Q: What does vdW-DF-cx give for CoMo$_{2}$Rh (space group P4/mmm)?
A: The formation energy from the elements is -0.09 eV per atom.

Q: What does DFT-PBEsol give for HfN$_{2}$Pr$_{2}$S$_{2}$ (space group I4/mmm)?
A: The V/N is 17.5 Å³/atom.

Task: estimate the DFT-PBEsol result for N$_{4}$RuTi$_{2}$W (space group P-6m2).
Answer: N(E) within ~0.2 eV of E$_{F}$ 0.512 states/eV per atom

Q: What does HSE06@PBE give for O$_{8}$Si$_{3}$Sn (space group C2) (biaxial ε$_{∥}$ = +4.5%, (001) plane) (remark: doubtful: the cells may differ in a second way, such as a distortion that only some of them made, so their differences needn't come from the stated change)?
A: The theoretical minimum vertical band gap is 5.535 eV.

Task: estimate the DFT-PBEsol result for BaCaSb (space group P4/nmm).
Answer: bulk elastic modulus 30 GPa

Q: What does GAM give for MoO$_{8}$SrTl$_{2}$W (space group R3m)?
A: The hole eff. mass (directional harmonic avg.) is 1.295 m₀.

Q: What does PBEsol+DMFT give for PdTaF6 (space group C2/m)?
A: The largest screened d-shell local moment in the paramagnetic phase is 0.956 μ_B and the largest unscreened (instantaneous) d-shell local moment is 1.000 μ_B.

Q: What does EAM (force field) give for CoCu$_{5}$Pt (space group R3m)?
A: The Voigt–Reuss–Hill shear modulus is 45.67 GPa, the E$_{VRH}$ is 123.3 GPa, the stiffness matrix element C11 is 220.1 GPa, the stiffness matrix element C12 is 109.5 GPa, the stiffness matrix element C13 is 84.49 GPa and the stiffness matrix element C33 is 238.2 GPa.

Q: What does WC give for S$_{7}$SeSn$_{3}$Ti (space group R3m) (-2% axial strain in the [0001] direction)?
A: The hole eff. mass (directional harmonic avg.) is 0.836 m₀.

Q: What does EAM (force field) give for Co$_{2}$Ni$_{3}$Pt$_{4}$ (space group C2/m) (remark: without LO-TO splitting)?
A: The highest phonon wavenumber at q = 0 (without LO–TO splitting) is 260 cm⁻¹.

Q: What does rev-vdW-DF2 give for CdI3 (space group C2) (+2.4% biaxial strain in the (100) plane)?
A: The hole eff. mass (directional harmonic avg.) is 1.616 m₀ and the median ħω of optical transitions is 4.502 eV.

Experimentally, Cl3Y (C2/m) has a volume of 31.05 Å³/atom (diffraction).
Task: estimate the DFT (LDA) result for Cl$_{3}$Y (space group Pmmn).
Answer: V/N 24.9 Å³/atom

Task: estimate the rev-vdW-DF2 result for Nb$_{2}$SSe$_{3}$ (space group P3m1).
Answer: frequency of the lowest Γ-point optical mode (negative values denote imaginary frequencies) 17.89 cm⁻¹

Task: estimate the PBEsol+DMFT result for Co$_{4}$NiPt$_{3}$ (space group Immm).
Answer: largest screened d-shell local moment in the paramagnetic phase 1.297 μ_B, largest unscreened (instantaneous) d-shell local moment 1.803 μ_B and quasi-particle mass in units of the bare band mass 2.803

Task: estimate the DFT-r2SCAN result for Ca$_{3}$Ga$_{2}$O$_{6}$ (space group I4/mmm).
Answer: V/N 12.3 Å³/atom

Task: estimate the WC result for BiCu$_{6}$SbSn$_{2}$ (space group P-6m2).
Answer: theoretical band gap 0.00 eV

Task: estimate the DFT-r2SCAN result for AlB2-type B$_{2}$Nb (shear strain of +4.5% between the [1-100] and [11-20] directions).
Answer: mean nearest-neighbor separation 1.976 Å, shortest B–neighbor distance in the first coordination shell 1.755 Å and largest B–ligand distance in the first coordination shell 1.831 Å

Task: estimate the DFT-r2SCAN result for ZrTi2Pt2NiGe3 (space group P1) (P1 order with 56% unlike pairs) (remark: doubtful).
Answer: effective mass of electrons 1.33 m₀

Task: estimate the vdW-DF3-opt2 result for MoPt$_{2}$Se$_{8}$Sn (space group P2/m).
Answer: N(E) within ~0.4 eV of E$_{F}$ 0.401 states/eV per atom

Q: What does SevenNet-0 (machine-learned potential) give for SnSiO3 (space group P2/c)?
A: The formation energy from the elements is -2.21 eV per atom.

Task: estimate the WC result for L21 InPd$_{2}$Zr.
Answer: bulk elastic modulus 156 GPa

Task: estimate the GW (G0W0 from r2SCAN) result for As$_{2}$Ba$_{2}$Hg (space group Cmc2$_{1}$) (-2.4% (001) biaxial strain, out-of-plane dimension fixed).
Answer: theoretical band gap 0.60 eV

Q: What does DFT (LDA) give for S$_{2}$Se$_{2}$TiW (space group P-3m1) (using the NbWS$_{2}$Se$_{2}$ cell parameters)?
A: The N(E) within ~0.4 eV of E$_{F}$ is 0.304 states/eV per atom.

Q: What does MS-PBEl give for AuCu$_{2}$GaS$_{4}$ (space group I-42m) (biaxial ε$_{∥}$ = +2%, (001) plane)?
A: The V/N is 19.6 Å³/atom.

Task: estimate the r2SCAN+rVV10 result for Ta2ReS4Se2 (space group P3m1).
Answer: N(E) within ~0.2 eV of E$_{F}$ 0.563 states/eV per atom, spin polarization around the Fermi energy -49.19 % and largest on-site spin moment 0.635 μ_B

Q: What does r2SCAN-L give for Ti5Ru3 (space group P4/mmm)?
A: The formation energy from the elements is -0.60 eV per atom.

Task: estimate the M06-SX result for Al$_{5}$CuSe$_{8}$ (space group F-43m).
Answer: theoretical band gap 2.02 eV

Task: estimate the DFT-r2SCAN result for GeRh$_{8}$ (space group I4/mmm) (biaxial ε$_{∥}$ = -1.5%, (110) plane).
Answer: lattice constant a 8.085 Å, cell length c 3.760 Å, density 12.11 g cm⁻³, mean nearest-neighbor separation 2.634 Å, shortest Ge–neighbor distance in the first coordination shell 2.620 Å and largest Ge–ligand distance in the first coordination shell 2.731 Å

Task: estimate the PET-OMat-S+D3(BJ) (machine-learned potential) result for Al$_{2}$As$_{5}$Ga$_{3}$ (space group Imm2).
Answer: formation energy from the elements -0.34 eV per atom

As measured, unstrained AsFeO4 (P21/c) has an ordered moment of 4.01 μB (for Fe, 4.2 K, time-of-flight neutron powder diffraction).
Q: What does DFT-HSE06 give for AsFeO$_{4}$ (space group C2) (using the FePO$_{4}$ cell parameters)?
A: The largest on-site spin moment is 4.164 μ_B.

Task: estimate the DFT-r2SCAN result for Rb2SeCl6 (space group Fm-3m).
Answer: stiffness matrix element C44 10.66 GPa, Poisson's ratio ν$_{H}$ in the Hill approximation 0.261, longitudinal wave velocity of the polycrystalline aggregate 2.994 km/s, transverse elastic wave velocity in the polycrystal 1.703 km/s and Debye characteristic temperature from elastic data 185.1 K

Task: estimate the SG4 result for YTiAu6 (space group P1) (P1 order with 67% unlike pairs) (remark: doubtful: it includes the strain energy of another functional's geometry).
Answer: energy difference ΔE with respect to the Pmm2 ordered configuration 6.896 meV per atom